First-principles data

With AM05, we obtain for anhydrite (calcium sulfate) (#63) (-2.4% biaxial strain in the (001) plane, other dimensions held) a calculated smallest valence-to-conduction band gap at the same k-point of 7.004 eV.
Calculations on InGaAlSb3 (P1) (P1 order with 56% unlike pairs) with PBEsol yield a crystal density of 5.194 g cm⁻³, an average nearest-neighbor distance of 2.688 Å, a lattice constant a of 8.860 Å, a cell length b of 9.901 Å and a cell parameter along the c axis of 9.908 Å.
Calculations on trigonal Te (P3121) with PBE+D3(BJ) (remark: without LO-TO splitting) yield a maximum zone-center phonon frequency (no LO-TO splitting) of 127 cm⁻¹. In experiments on it, the highest zone-centre phonon is 140 cm⁻¹ (trigonal, 300 K, Raman scattering).
Calculations on ordered Mg0.5Zn0.5O (#166) (-2% uniaxial strain along [0001]) with LDA yield a volume per atom of 9.1 Å³/atom.